Simulation summary

* Nb2Si3C5 (space group I-4m2), -2.4% biaxial strain in the (001) plane: SevenNet-l3i5 (machine-learned potential) volume 11.8 Å³ per atom
* Zn<sub>4</sub>Y<sub>6</sub>CdMg (space group No. 123): HSE12 volume 24.4 Å³ per atom
* cubic BaTiO3 (space group Pm-3m): DFT-PBEsol volume 12.5 Å³ per atom [measured: volume = 12.87 Å³/atom (diffraction)]
* Ir<sub>2</sub>FeCr (space group No. 47): DFT (LDA) volume 12.3 Å³ per atom
* TiZr<sub>3</sub>As<sub>4</sub> (space group No. 156): vdW-DF3-opt1 volume 19.4 Å³ per atom
* Mg<sub>4</sub>BC (space group No. 164), P-3m1 chemical order, 0% hetero-pairs: PET-OMat-S (machine-learned potential) volume 15.2 Å³ per atom
* PbSn<sub>3</sub>Au<sub>2</sub> (space group No. 224): DFT-r2SCAN volume 26.0 Å³ per atom
* silver dicyanamide (space group No. 62): DFT-r2SCAN volume 14.6 Å³ per atom [measured: volume = 14.53 Å³/atom (diffraction)]
* alpha-nickel molybdate, +0.8% biaxial strain parallel to (100): r2SCAN+rVV10 volume 12.1 Å³ per atom
* Al<sub>2</sub>Nb<sub>4</sub>CN (space group No. 162): DFT-r2SCAN volume 14.3 Å³ per atom
* Ba3Au2P4 (space group C2/m): optPBE-vdW volume 25.7 Å³ per atom
* Hg<sub>2</sub>Mg<sub>2</sub>S<sub>3</sub>Se (space group No. 35): DFT-r2SCAN volume 25.2 Å³ per atom
* 211 MAX phase AlTa<sub>2</sub>C, pressurized to 10 GPa: HSE12s+SOC volume 13.6 Å³ per atom
* Co<sub>2</sub>Rh<sub>3</sub>V<sub>3</sub> (space group No. 71), pressurized to 4 GPa: DFT-PBEsol volume 12.2 Å³ per atom
* Cd<sub>6</sub>S<sub>5</sub>Te (space group No. 146), uniaxial strain ∥ [1-100]: -0.5%: Stillinger-Weber (force field) volume 26.1 Å³ per atom
* Pd<sub>7</sub>Zr<sub>2</sub> (space group No. 12): MACE-MPA-0 (machine-learned potential) volume 17.0 Å³ per atom
* TlAgNa<sub>2</sub>F<sub>6</sub> (space group No. 146), -3% biaxial strain parallel to (11-20): DFT-r2SCAN volume 14.4 Å³ per atom
* PtRaCl<sub>6</sub> (space group No. 166): DFT-HSE06 volume 27.7 Å³ per atom
* Hf4Se5S3 (space group Pm), Pm order with 46% unlike pairs: PET-OMAD-S+D3(BJ) (machine-learned potential) volume 22.0 Å³ per atom
* Mo<sub>2</sub>La<sub>2</sub>C<sub>3</sub> (space group No. 12), +1.5% biaxial strain parallel to (100): DFT-PBEsol volume 16.3 Å³ per atom
* In<sub>6</sub>AgCuNi<sub>4</sub> (space group No. 10): DFT-PBEsol volume 17.8 Å³ per atom
* Cd<sub>3</sub>Be<sub>2</sub>SSe<sub>4</sub> (space group No. 119), +1.5% biaxial strain parallel to (001): PET-OMat-S+D3(BJ) (machine-learned potential) volume 22.9 Å³ per atom
* CS<sub>14</sub> (space group No. 166), pressurized to 4.5 GPa: r2SCAN+D3(BJ)-ATM volume 20.9 Å³ per atom [measured: CS14 (R-3m) at ambient pressure: volume = 25.30 Å³/atom (diffraction)]
* Al<sub>3</sub>IrTa<sub>2</sub> (space group No. 194): DFT-PBEsol volume 15.2 Å³ per atom